crystal  symmetry  system  theory  result  experiment
AgHF2  P4/mbm  -  HSE06  calculated direct band gap 3.51 eV; calculated E_gap with SO coupling 3.29 eV  -
Ba3 O9 W2  R-3c, no. 167  -  HSE06  calculated direct band gap 5.08 eV  -
BaSr2AlO4F  I4/mcm  -  HSE06  calculated direct band gap 6.21 eV  -
Cu1 Li1 Se4 Y2  Pmc21, no. 26  -  r²SCAN  calculated direct band gap 1.77 eV  -
Ca1 O4 Si1 Sr1  Pnma, no. 62  -  HSE06  calculated direct band gap 5.81 eV; calculated E_gap with SO coupling 5.72 eV; crystallographic density Dx 3.48 g/cc; decomposition energy ΔEd (compound minus competing phases) -7 meV per atom  Ca1 O4 Si1 Sr1 (α'L, Pna21): density = 3.946 g/cm³ (X-ray density)
Ge3 Na3 O14 Si2 Ta1  P1, no. 1  -  HSE06  calculated direct band gap 5.70 eV; calculated E_gap with SO coupling 5.70 eV  -
α-Mg3Sb2  -  NSP calculation  r2SCAN+rVV10  calculated direct band gap 1.76 eV  -
As1 Ge2 K1 O12 Sr2 Y2  I41/acd, no. 142  -  HSE06  calculated direct band gap 4.99 eV; calculated E_gap with SO coupling 4.98 eV; crystallographic density Dx 4.67 g/cc; decomposition energy ΔEd (compound minus competing phases) 21 meV per atom  -
Ba4 H6 Lu3 Na1 O6  P21/c, no. 14  -  HSEsol  calculated direct band gap 4.12 eV; crystallographic density Dx 6.28 g/cc; decomposition energy ΔEd (compound minus competing phases) 38 meV per atom  -
Cu1 Fe1 S2  Pna21, no. 33  -  HSE06  calculated direct band gap 1.59 eV  Cu1 Fe1 S2 (I-42d): smallest direct gap = 0.76 eV (film, spectroscopic ellipsometry)
Ga1 Po2 Rb1  C2/c, no. 15  -  HSE06  calculated direct band gap 1.84 eV; calculated E_gap with SO coupling 1.04 eV  -
Br2 Ca2 Cl1 F1 I1 Li1  P1, no. 1  -  HSE06  calculated direct band gap 5.69 eV  -
Al16 Ca7 Mg10 Te40  R3, no. 146  -  HSE06  calculated direct band gap 2.36 eV  -
Ba7Ca8Cu(O2)16  P1  -  PBE0  calculated direct band gap 3.92 eV; crystallographic density Dx 4.40 g/cc; decomposition energy ΔEd (compound minus competing phases) 76 meV per atom  -
Si6C6H7  Cm, no. 8  -  HSE06  calculated direct band gap 4.34 eV  -
As1 Ga1 O4 Sr3 Zn1  P4/nmm, no. 129  -  HSE06  calculated direct band gap 1.06 eV; calculated E_gap with SO coupling 0.95 eV  -
Cs2 Ge1 Se3  C2/m, no. 12  -  HSE06  calculated direct band gap 2.76 eV; calculated E_gap with SO coupling 2.65 eV  -
Gd2 I2 K1 O4 Y1  P4/mmm, no. 123  -  HSE06  calculated direct band gap 3.38 eV; calculated E_gap with SO coupling 3.38 eV  -
InVO4-III  -  -  HSE06  calculated direct band gap 4.83 eV; crystallographic density Dx 4.67 g/cc; decomposition energy ΔEd (compound minus competing phases) -27 meV per atom  InVO4 (phase not stated): density = 4.61 g/cm³ (crystalline phase)
Cs2K4SeS2  P-3m1  -  HSE06  calculated direct band gap 3.08 eV; calculated E_gap with SO coupling 2.95 eV; crystallographic density Dx 2.66 g/cc; decomposition energy ΔEd (compound minus competing phases) 20 meV per atom  -
Mg1 P2 Se6 Zn1  P21, no. 4  -  HSE06  calculated direct band gap 2.74 eV  -
S3 Sc2 Si2 Te3  P1, no. 1  -  HSE06  calculated direct band gap 1.82 eV; calculated E_gap with SO coupling 1.53 eV  -
ZnIn2SnN4  Pmn21  -  HSE06  calculated direct band gap 0.99 eV; calculated E_gap with SO coupling 0.99 eV  -
Al2 Be1 O6 Si1  Pna21, no. 33  -  HSE06  calculated direct band gap 8.01 eV  -
S6 Sb1 Si2 Tl1  C2/c, no. 15  -  HSE06  calculated direct band gap 2.88 eV; calculated E_gap with SO coupling 2.74 eV  -
Al4 Cu5 Li1 Mg3 Se16 Zn4  P1, no. 1  -  HSE06  calculated direct band gap 2.14 eV  -
I2 Lu2 S1 Te1  P21/m, no. 11  -  HSE06  calculated direct band gap 2.45 eV; crystallographic density Dx 5.28 g/cc  -
O9 Sb2 Zn4  P-3c1, no. 165  -  HSE06  calculated direct band gap 3.33 eV; calculated E_gap with SO coupling 3.06 eV  -
Cs1 Sb2 Te2 Y3  R-3m, no. 166  -  HSE06  calculated direct band gap 1.59 eV  -
As1 B4 P3  P63mc, no. 186  -  r2SCAN+rVV10  calculated direct band gap 1.03 eV  -
MgCdHfTe4  I-4  -  HSE06  calculated direct band gap 2.31 eV; calculated E_gap with SO coupling 1.91 eV  -
Cu2MgSiSe3S  Cm  -  HSE06  calculated direct band gap 2.22 eV; crystallographic density Dx 4.36 g/cc; decomposition energy ΔEd (compound minus competing phases) 7 meV per atom  -